DFT results

PBEsol run on willemite-II Si3N4 (I-43d, No. 220), neutral N vacancy (VN), supercell of 28 atoms finished: calculated largest energy gap near the Fermi level = 1.835 eV, calculated gap between the highest occupied and lowest unoccupied levels = 0.000 eV; vs experimental value: undoped Si3N4 (amorphous): band gap 5.0 eV (298 K)
r²SCAN run on TiSnS3Se (P3m1), under +1.6% of biaxial strain in the (0001) plane finished: calculated largest energy gap near the Fermi level = 0.321 eV, calculated gap between the highest occupied and lowest unoccupied levels = 0.321 eV
HSE06 run on trigonal Cd3Be3S5Se (P3m1, No. 156) finished: calculated largest energy gap near the Fermi level = 2.724 eV, calculated gap between the highest occupied and lowest unoccupied levels = 2.724 eV
PBEsol run on LiCr3O8 (Pnnm), Be substituting for Li, 1 in 4 (remark: not the ground state; doubtful: the moment doesn't fit the electron count, so bands are partly filled on this k-mesh) finished: calculated largest energy gap near the Fermi level = 0.402 eV, calculated gap between the highest occupied and lowest unoccupied levels = 0.000 eV
PBE run on cubic HfSiO4 (F-43m, No. 216) finished: calculated largest energy gap near the Fermi level = 4.954 eV, calculated gap between the highest occupied and lowest unoccupied levels = 4.954 eV; vs experimental value: HfSiO4 (amorphous): band gap 6.0 eV
PBEsol run on monoclinic Pb3ZrTi2O9 (Pm, No. 6) finished: calculated largest energy gap near the Fermi level = 2.033 eV, calculated gap between the highest occupied and lowest unoccupied levels = 2.033 eV
HSE06 run on K4I3Cl (Pm-3m), neutral Cl vacancy, 32-atom cell finished: calculated largest energy gap near the Fermi level = 4.247 eV, calculated gap between the highest occupied and lowest unoccupied levels = 0.103 eV, net spin magnetization integrated over the cell = 1 μ_B, maximum atom-resolved spin moment = 0.004 μ_B
HSE06 run on cobalt blue (CoAl2O4) (remark: doubtful) finished: calculated largest energy gap near the Fermi level = 5.123 eV; vs experimental value: CoAl2O4 (Fd-3m): band gap 3.9 eV (powder, nanostructure, diffuse reflectance)